## TiN (titanium nitride), +0.5% (110) biaxial strain
DFT (PBEsol) results
volume: 9.4 A^3/atom
lab value: unstrained TiN (Fm-3m): volume = 9.51 Å³/atom (diffraction)